Calculated properties

We ran DFT (PBEsol) on a (0001) film of Al2O3 (about 9 Å thick) and found that its EA is 1.8 eV.
We ran DFT (LDA) on boron on the germanium site in rutile germania in P42/mnm, tetragonal (1 in 8) and found that its unit cell dimension a is 4.421 Å, its lattice constant c is 2.816 Å, its average bond length at the dopant site (6 nearest neighbors) is 1.962 Å and its ΔV_atom/V_atom is -0.098 %.
We ran DFT (PBE) on Si3Ge5 in P-43m and found that its Voigt–Reuss–Hill shear modulus is 52.95 GPa, its VRH-averaged elastic modulus E is 127.2 GPa, its second-order elastic constant C11 is 124.2 GPa, its second-order elastic constant C12 is 44.47 GPa, its second-order elastic constant C44 is 64.06 GPa and its Poisson's ratio (Hill) is 0.202.
When a neutral missing magnesium atom in ilmenite-type MgMnO3 (40-atom cell, from the pure elements) is calculated with DFT (r2SCAN), the formation energy is 8.7 eV.
We ran WC on diplatinum silicide (Pt2Si) in Pnma, orthorhombic and found that its electronic density of states near the Fermi level (within about 0.4 eV) is 0.149 states/eV per atom.
In experiments on PbSe (Fm-3m), the electron affinity is 4.2 eV. We ran DFT (PBEsol) on rocksalt lead selenide(001) surface (6.1 Å film) and found that its EA is 3.3 eV.
In the lab, Ir (Fm-3m) shows a vacancy formation energy of 1.97 eV. We ran MEAM (force field) on a neutral lattice vacancy in hexagonal close-packed iridium (36-atom cell, from the pure elements) and found that its formation energy is 3.4 eV.
We ran HSE03 on AgLiCl2(10-10) surface in R-3m, rhombohedral (7.5 Å film) and found that its ionization energy is 7.1 eV.
When a neutral missing lutetium atom in CsLuS2 in P63/mmc, hexagonal (32-atom cell, from the pure elements) is calculated with MACE-MPA-0 (machine-learned potential), the formation energy is 8.9 eV.
When GaSb (cubic, F-43m) is measured, the electron affinity is 4.06 eV (300 K). When wurtzite gallium antimonide(11-20) surface (12.9 Å film) is calculated with DFT (PBE), the EA is 3.7 eV.
When Mn3Ir(0001) surface in P63/mmc, hexagonal (5.9 Å film) is calculated with DFT (LDA) (remark: doubtful), the electronic density of states near the Fermi level (within about 0.2 eV) is 1.648 states/eV per atom.
When phosphorus on the oxygen site in rutile titanium dioxide (1 in 16) is calculated with DFT (PBEsol), the unit cell dimension a is 4.680 Å, the lattice constant c is 2.989 Å, the average bond length at the dopant site (3 nearest neighbors) is 2.356 Å and the ΔV_atom/V_atom is 5.397 %.
In the lab, Mg0.5Zn0.5O (alloy, P63mc) shows a band gap of 4.5 eV (film). We ran HSE06@PBE on ordered Mg0.5Zn0.5O(010) surface in Cm, monoclinic (6.6 Å film) and found that its calculated electronic band gap is 3.8 eV.
Experiment gives bulk Sn3N4 (γ, spinel, Fd-3m) a band gap of 1.55 eV. We ran LAK on beta-tin nitride(0001) surface in P63/m, hexagonal (6.9 Å film) and found that its calculated Eg^dir is 0.578 eV.
When neutral interstitial cadmium in ordered Hg0.25Cd0.75S0.75Se0.25 in P3m1, trigonal (32-atom cell, from the pure elements) is calculated with MACE-MPA-0+D3(BJ) (machine-learned potential), the formation energy is 1.0 eV.
We ran LDA+U on ordered Li2VMo0.5W0.5O4 in P-1, triclinic (remark: doubtful: it includes the strain energy of another functional's geometry) and found that its mixing energy relative to Li2VMoO4 and Li2VWO4 in the C2/m structure is -2.488 meV atom⁻¹.
When ordered Sr0.5Ca0.5Zn2P2 in C2/m, monoclinic is calculated with r²SCAN+D3(BJ)-ATM, the V/N is 19 A^3/atom.
When a neutral lithium-on-scandium antisite in LiCoSc2 in Fm-3m, cubic (32-atom cell) is calculated with r²SCAN+rVV10, the electronic density of states near the Fermi level (within about 0.4 eV) is 0.656 states/eV per atom.
When KLaTi2O6(100) surface in I-42m, tetragonal (10.9 Å film) is calculated with DFT (LDA), the calculated electronic band gap is 2.3 eV.
We ran DFT (PBEsol) on Li4CaPbTa4O14 in Cmmm, orthorhombic and found that its density ρ is 7.192 g/cc, its mean nearest-neighbour distance is 2.031 Å, its unit cell dimension a is 5.578 Å, its lattice parameter b is 18.15 Å, its lattice constant c is 5.577 Å and its average distance between Pb and its 12 nearest neighbours is 2.760 Å.
When Y2BiO2(101) surface in I4/mmm, tetragonal (3.7 Å film) is calculated with DFT (PBEsol), the surface energy is 0.9 J m⁻².
When a neutral Mo vacancy (next to 6 Te and 2 W) in W2Mo2SeTe7 in Pm (24-atom cell, from the pure elements) is calculated with rev-vdW-DF2 (remark: doubtful: it includes the strain energy of another functional's geometry), the formation energy is 1.8 eV.
We ran PET-OMat-S (machine-learned potential) on InGaAl4B2P8 in Pm and found that its V/N is 19 A^3/atom.
We ran AM05+U on cobalt on the iron site in löllingite (iron diarsenide) (1 in 8) and found that its calculated ε(lowest unoccupied) − ε(highest occupied) is 0.000 eV.